First-principles data

## Ti4RhCo3 intermetallic [P4/mmm], on the lattice of Sc4RhCo3
PBEsol+SOC results
density of states N(E) averaged over approximately EF ± 0.2 eV: 1.155 states/eV per atom
max. atomic spin moment ms: 1.185 μ_B
maximum absolute site-resolved orbital moment m_orb: 0.054 μ_B

## Ag2O [R-3m], +2.4% biaxial strain in the (0001) plane
DFT (PBEsol) results
density of states N(E) averaged over approximately EF ± 0.2 eV: 0.669 states/eV per atom
energy relative to the unstrained structure: 3.854 meV atom⁻¹
avg. in-plane stress (+ = tension): 1.995 GPa

## ZrTaSnS6 (zirconium tantalum tin sulfide) [Cm], -0.5% biaxial strain in the (001) plane
HSE06+D3(BJ) results
density of states N(E) averaged over approximately EF ± 0.2 eV: 0.157 states/eV per atom

## IrPt4Ag3 intermetallic [P3m1], +0.5% biaxial strain in the (0001) plane
r2SCAN meta-GGA results
density of states N(E) averaged over approximately EF ± 0.2 eV: 0.998 states/eV per atom
spin polarization near the Fermi level: -1.45 %

## NbTaGe (niobium tantalum germanide) [P4/nmm]
vdW-DF2 results
density of states N(E) averaged over approximately EF ± 0.2 eV: 0.536 states/eV per atom

## AuAg2S2 [I4/mmm]
SOGGA results
density of states N(E) averaged over approximately EF ± 0.2 eV: 0.205 states/eV per atom

## Mn3Fe2Ni2 intermetallic [Imm2], at 20 GPa
DFT (PBEsol) results
remark: doubtful
density of states N(E) averaged over approximately EF ± 0.2 eV: 1.204 states/eV per atom
spin polarization near the Fermi level: 2.35 %
max. atomic spin moment ms: 1.425 μ_B

## PoSe3 [Im-3m], +2.25% biaxial strain in the (001) plane, other dimensions held
HSE06 hybrid DFT results
density of states N(E) averaged over approximately EF ± 0.2 eV: 0.592 states/eV per atom
Fermi-surface average of vF: 12.08 10⁵ m/s

## Sr2Ti2O5 (strontium titanium oxide) [P4/mmm]
HSE06 hybrid DFT results
density of states N(E) averaged over approximately EF ± 0.2 eV: 0.154 states/eV per atom
single-crystal elastic constant C11: 334.3 GPa
single-crystal elastic constant C12: 135.1 GPa
single-crystal elastic constant C13: 76.82 GPa
single-crystal elastic constant C33: 166.0 GPa
single-crystal elastic constant C44: -50.93 GPa

## La3SnC2 (lanthanum tin carbide) [I4/mmm]
SOGGA11 results
density of states N(E) averaged over approximately EF ± 0.2 eV: 0.344 states/eV per atom

## IrRuZnGa intermetallic [F-43m], +2% biaxial strain in the (110) plane
OFR2 results
density of states N(E) averaged over approximately EF ± 0.2 eV: 0.960 states/eV per atom
Fermi-surface average of vF: 4.223 10⁵ m/s

## LaZrO2 (lanthanum zirconium oxide) [R-3m]
DFT (PBEsol) results
density of states N(E) averaged over approximately EF ± 0.2 eV: 0.447 states/eV per atom
Fermi-surface average of vF: 6.143 10⁵ m/s

## Ru2NiSn intermetallic [P4/mmm]
LDA+SOC results
density of states N(E) averaged over approximately EF ± 0.2 eV: 0.751 states/eV per atom

## Heusler TiCo2Al [Fm-3m]
DFT-LDA results
density of states N(E) averaged over approximately EF ± 0.2 eV: 0.802 states/eV per atom
Fermi-surface average of vF: 2.408 10⁵ m/s
spin polarization near the Fermi level: 18.50 %
max. atomic spin moment ms: 0.314 μ_B
lab value: ordered moment = 0.35 μB (for Co)

## Pd3S (palladium sulfide) [Cmcm], -3% uniaxial strain along [100]
HISS results
density of states N(E) averaged over approximately EF ± 0.2 eV: 0.165 states/eV per atom

## Sn2Se (tin selenide) [P6_3/mmc]
r2SCAN meta-GGA results
remark: doubtful
density of states N(E) averaged over approximately EF ± 0.2 eV: 0.414 states/eV per atom

## AgZn5 [Cmmm], +2.4% biaxial strain in the (001) plane, other dimensions held
DFT (PBEsol) results
density of states N(E) averaged over approximately EF ± 0.2 eV: 0.295 states/eV per atom
avg. in-plane stress (+ = tension): 4.480 GPa

## InZr4SnN4 [Cm]
BEEF-vdW results
density of states N(E) averaged over approximately EF ± 0.2 eV: 0.335 states/eV per atom

## NbAgCu4 [F-43m]
DFT-LDA results
density of states N(E) averaged over approximately EF ± 0.2 eV: 0.446 states/eV per atom
polycrystalline shear modulus in the Voigt-Reuss-Hill approximation: 92.89 GPa
E_VRH: 242.6 GPa
single-crystal elastic constant C11: 310.1 GPa
single-crystal elastic constant C12: 157.2 GPa
single-crystal elastic constant C44: 105.8 GPa

## ZrTe2 (zirconium ditelluride) [P6_3mc], +1.2% uniaxial strain along [11-20]
DFT-LDA results
density of states N(E) averaged over approximately EF ± 0.2 eV: 0.340 states/eV per atom

## BaLaTi2S5 (barium lanthanum titanium sulfide) [P4/mmm]
DFT-LDA results
density of states N(E) averaged over approximately EF ± 0.2 eV: 0.451 states/eV per atom

## CrSbBi [C2/m], on the lattice of MoSbBi
r2SCAN+rVV10 results
density of states N(E) averaged over approximately EF ± 0.2 eV: 0.714 states/eV per atom

## In5PAs4 [I4/mmm]
r2SCAN-L results
density of states N(E) averaged over approximately EF ± 0.2 eV: 0.543 states/eV per atom

## Rh7Zn [Fm-3m]
WC results
remark: doubtful
density of states N(E) averaged over approximately EF ± 0.2 eV: 1.204 states/eV per atom